Calculated properties

Crystal & Space group & Case & experiment & Theory & Result \\
\hline
orthorhombic MoRh$_{2}$ & Cmcm, no. 63 & - & - & SevenNet-l3i5 (machine-learned potential) & formation energy -0.22 eV/atom \\
orthorhombic chromium monoboride & - & - & - & r²SCAN & longest distance from Cr to its first shell of neighbours 2.258 Å \\
tetragonal Ca$_{2}$AuPd & P4/mmm, no. 123 & - & - & rev-vdW-DF2 & volume 22.5 Å³/atom \\
zinc blende magnesium telluride & - & +2.4% biaxial strain in the (001) plane & unstrained MgTe (P63mc): volume 33.00 Å³/atom (diffraction) & GGA-PBEsol & volume 33.8 Å³/atom \\
tetragonal MgZn$_{2}$S$_{3}$ & I$\bar{4}$m2, no. 119 & - & - & B1WC & calculated band gap 3.48 eV \\
orthorhombic In$_{2}$BiPO$_{8}$ & Immm, no. 71 & - & - & vdW-DF2 & volume 12.9 Å³/atom \\
tetragonal Nb$_{2}$PtNi & I4/mmm, no. 139 & - & - & GGA-PBEsol & bulk modulus 231 GPa \\
rhombohedral MgTl$_{2}$O$_{2}$ & R$\bar{3}$m, no. 166 & - & - & DFT-LDA & hole mass (harmonic mean over directions) 0.578 m_e \\